First-principles data

Task: estimate the PET-OMAD-S (machine-learned potential) result for monoclinic SnGeSiN4 (Pm).
Answer: lowest optical phonon at the zone centre (negative if imaginary) 76.33 cm⁻¹

Task: estimate the DFT-r2SCAN result for tetragonal CuZnO2 (P4mm).
Answer: density of states within about 0.2 eV of the Fermi level 0.205 states/eV per atom and mean Fermi velocity 5.735 10⁵ m/s

Q: What does PBE+D3(BJ) give for trigonal AlBN2 (P3m1) (under 3 GPa) (remark: doubtful)?
A: The density of states within about 0.4 eV of the Fermi level is 0.253 states/eV per atom.

Task: estimate the DFT-PBE result for orthorhombic Ba2OFCl (Cmme).
Answer: density 4.204 g/cm³, mean distance to the nearest neighbour 2.730 Å, lattice constant a 6.239 Å, lattice constant b 13.96 Å, lattice constant c 6.260 Å and mean distance from the Ba site to its 4 nearest neighbours 2.587 Å

Q: What does DFT-PBE give for tetragonal Be3HgO4 (I-42m)?
A: The formation energy is -1.84 eV per atom.

Task: estimate the DFT-r2SCAN result for tetragonal LaFeSi (P4/nmm) (uniaxial [110] strain of +0.5%).
Answer: volume 20.1 Å³ per atom

Task: estimate the PBEsol+U result for KRbCu2O3 (R-3m) (at 3 GPa).
Answer: calculated band gap 0.00 eV

Task: estimate the SevenNet-l3i5+D3(BJ) (machine-learned potential) result for hexagonal HgS (P63mc).
Answer: volume 26.1 Å³ per atom
Measurements on HgS (F-43m) find a volume of 25.05 Å³/atom (diffraction).

Task: estimate the DFT-PBE result for CaPbTi2O6 (P4/mmm).
Answer: lattice constant a 3.923 Å, lattice constant c 7.859 Å, density 6.028 g/cm³ and mean distance to the nearest neighbour 2.111 Å

Q: What does PET-OMat-S (machine-learned potential) give for Mn2SbCd (P-6m2)?
A: The elastic constant C11 is 43.74 GPa, the elastic constant C12 is 46.38 GPa, the elastic constant C13 is 37.62 GPa, the elastic constant C33 is 64.47 GPa and the elastic constant C44 is 35.98 GPa.

Task: estimate the PBE+U result for rhombohedral CuSbOSe (R3m) (remark: doubtful).
Answer: electron effective mass 0.82 electron masses

Task: estimate the DFT-r2SCAN result for tetragonal Hf3ZrO8 (P-42m) (under biaxial strain of +1.6% in the (001) plane).
Answer: calculated band gap 4.64 eV

Task: estimate the PBE0 result for orthorhombic GeSi7 (Amm2) (+1% biaxial (100) strain at constant perpendicular cell length).
Answer: calculated band gap 1.77 eV

Task: estimate the PET-OMAD-S+D3(BJ) (machine-learned potential) result for Mo2SSe3 (P3m1) (+2% biaxial strain in the (0001) plane).
Answer: energy relative to the unstrained cell 10.94 meV/atom and mean in-plane stress, positive in tension 4.703 GPa

Task: estimate the CHGNet 0.3.0 (machine-learned potential) result for tetragonal WNbO4 (P-421m) (remark: doubtful: it relaxed to a cell whose proportions differ from the given one's by over 8%).
Answer: elastic constant C44 38.40 GPa and Poisson's ratio (Hill average) 0.387

Q: What does DFT-r2SCAN give for rhombohedral PbTi2NbO6 (R32)?
A: The magnetic moment is 0.10 μB per atom.